Simulation summary

We ran vdW-DF2 on Mo3ReS8 (Imm2, no. 44) (-1% biaxial strain parallel to (010)) and found that its density of states within about 0.4 eV of the Fermi energy is 0.254 states/eV per atom.
We ran HSE06@PBE on TaO2F (P42/mmc) (+1.5% biaxial strain in the (001) plane) and found that its computed Eg (direct) is 4.264 eV. As measured, unstrained TaO2F (perovskite-type with empty A site, Pm-3m) has a band gap of 4.1 eV (powder, diffuse reflectance).
We ran PBEsol+D3 on Li2AgBi (Cmcm, no. 63) and found that its lowest zone-center optical phonon frequency (negative if imaginary) is 20.48 1/cm.
We ran PBEsol on W2MoSi6 (Fmmm) (+1.5% uniaxial strain along [001]) and found that its atomic volume is 13.5 A^3/atom.
When trigonal Te (P3221) (-1% uniaxial strain along [1-100]) is calculated with PBEsol+D3(BJ), the computed band gap is 0.00 eV. Experimentally, unstrained Te (P3121) has a band gap of 0.33 eV (298 K).
We ran WC on beta-Co (ISPIN = 1) (remark: doubtful: it includes the strain energy of another functional's geometry) and found that its ΔE vs. the FM-initialized calculation is 178.3 meV per Co atom.
When CuAlCl4 (P2/m) (+2.4% uniaxial strain along [100], other dimensions held) is calculated with LDA, the CBM effective mass is 0.44 m_e.
We ran r2SCAN on HfZr2TiO8 (P2, no. 3) (ordered P2 structure with 25% unlike-atom pairs) and found that its crystal density is 5.502 g/cc, its mean nearest-neighbour distance is 2.009 angstrom, its lattice parameter a is 5.576 angstrom, its b lattice parameter is 11.17 angstrom, its cell parameter along the c axis is 5.900 angstrom and its conventional unit cell angle β is 118.1 °.
When cubic SrTiO3 (-1% biaxial strain parallel to (001)) is calculated with PBEsol, the computed band gap is 1.87 eV. In experiments on unstrained SrTiO3 (perovskite, Pm-3m), the band gap is 3.3 eV.
We ran HSE06 on a sheet of SnGeBi4Te8 and found that its VBM depth below vacuum is 5.16 eV.
We ran LDA on an isolated sheet of Bi2Se2Te (+0.8% in-plane biaxial strain) and found that its mean nearest-neighbour distance is 2.917 angstrom, its distance between the outermost atomic planes is 7.152 angstrom, its minimum first-shell distance around Se is 2.846 angstrom and its longest center-to-vertex distance in the Se coordination polyhedron is 2.846 angstrom.
We ran PBEsol on Zr2NbWC4 (C2/m, no. 12) (+2.4% [100] uniaxial strain, lateral dimensions fixed) and found that its computed band gap is 0.00 eV.
When NbP2 (I4/mmm, no. 139) is calculated with vdW-DF, the formation energy from the elements is -0.41 eV/atom.
We ran HSE06@PBE on SnSiO4 (I4_1md, no. 109) (-1.2% biaxial strain parallel to (001)) and found that its computed Eg (direct) is 4.498 eV.
When WIn2B2 (Imm2, no. 44) (+1.12% [100]/[010] shear strain) is calculated with PBEsol, the computed band gap is 0.00 eV.
When CaCu5-type NdPt5 (-1% axial strain in the [0001] direction) is calculated with PBE, the lattice parameter a is 5.432 angstrom, the cell parameter along the c axis is 4.388 angstrom, the crystal density is 16.58 g/cc, the mean nearest-neighbour distance is 2.770 angstrom, the minimum first-shell distance around Nd is 3.136 angstrom and the longest center-to-vertex distance in the Nd coordination polyhedron is 3.491 angstrom. Measurements on unstrained NdPt5 (P6/mmm) find a = 5.346, c = 4.392 Å (diffraction).
When LiMn2F7 (C2/c, no. 15) is calculated with PBE+U, the net magnetization is 0.80 Bohr magnetons per atom.
When h-BN (P63/mmc) is calculated with GW (G₀W₀@PBE), the computed band gap is 4.96 eV. Measurements on it find a band gap of 6.1 eV (h-BN).
When WPtSe4 (P2/m, no. 10) (at a pressure of 1 GPa) is calculated with optB88-vdW, the atomic volume is 22.2 A^3/atom.
We ran PBE on fluorite-type CoSi2 (Fm-3m, no. 225) and found that its lattice parameter a is 5.358 angstrom, its crystal density is 4.970 g/cc, its mean nearest-neighbour distance is 2.320 angstrom, its minimum first-shell distance around Si is 2.320 angstrom and its longest center-to-vertex distance in the Si coordination polyhedron is 2.320 angstrom. When it is measured, a = 5.365 Å (cubic) and the density is 4.96 g/cm³ (X-ray).
When Sn5C3 (Pmm2, no. 25) is calculated with PBEsol, the atomic volume is 19.3 A^3/atom.
When Cu2InAlO4 (C2/m, no. 12) (+0.5% axial strain in the [100] direction) is calculated with PBE (remark: doubtful), the hole conductivity effective mass (directional harmonic mean) is 3.017 m_e.
We ran r2SCAN on TiTaNbRu3 (Amm2) (-3.6% biaxial strain in the (010) plane, other dimensions held) and found that its density of states within about 0.2 eV of the Fermi energy is 0.706 states/eV per atom, its total energy per atom referenced to zero strain is 78.30 meV/atom and its mean biaxial stress (tension positive) is -24.04 GPa.
We ran r2SCAN+rVV10 on InB4N3As2 (Cm, no. 8) and found that its computed Eg (direct) is 1.114 eV.
We ran PBEsol on Mn5O8 (C2/m) (-1.2% uniaxial strain along [010]) and found that its net magnetization is 0.08 Bohr magnetons per atom.
We ran PBEsol on Pd2Co3 (R-3m, no. 166) (+0.8% biaxial strain parallel to (001)) and found that its lattice parameter a is 2.630 angstrom, its cell parameter along the c axis is 31.12 angstrom, its crystal density is 10.41 g/cc, its mean nearest-neighbour distance is 2.518 angstrom, its minimum first-shell distance around Co is 2.395 angstrom and its longest center-to-vertex distance in the Co coordination polyhedron is 2.633 angstrom.
When a sheet of Re2Te3S is calculated with rSCAN (remark: doubtful), the work function Φ is 4.39 eV.
We ran MACE-MPA-0 (machine-learned potential) on ScIn3O6 (P-3m1, no. 164) and found that its atomic volume is 13.7 A^3/atom.
When MgCr2O4 (Fd-3m, no. 227) is calculated with PBEsol (remark: not the ground state), the computed band gap is 0.75 eV. In experiments on MgCr2O4 (Fd-3m), the band gap is 2.98 eV (nanostructure).
When MgZn4O5 (Imm2, no. 44) is calculated with PBE, the formation energy from the elements is -1.82 eV/atom.
We ran HSE06@PBE on an isolated sheet of WSeTe (-0.5% uniaxial strain along the shortest lattice vector) and found that its computed band gap is 1.84 eV.
When MgCr2Se4 (Fd-3m, no. 227) is calculated with PET-OMat-S (machine-learned potential), the formation energy from the elements is -0.74 eV/atom.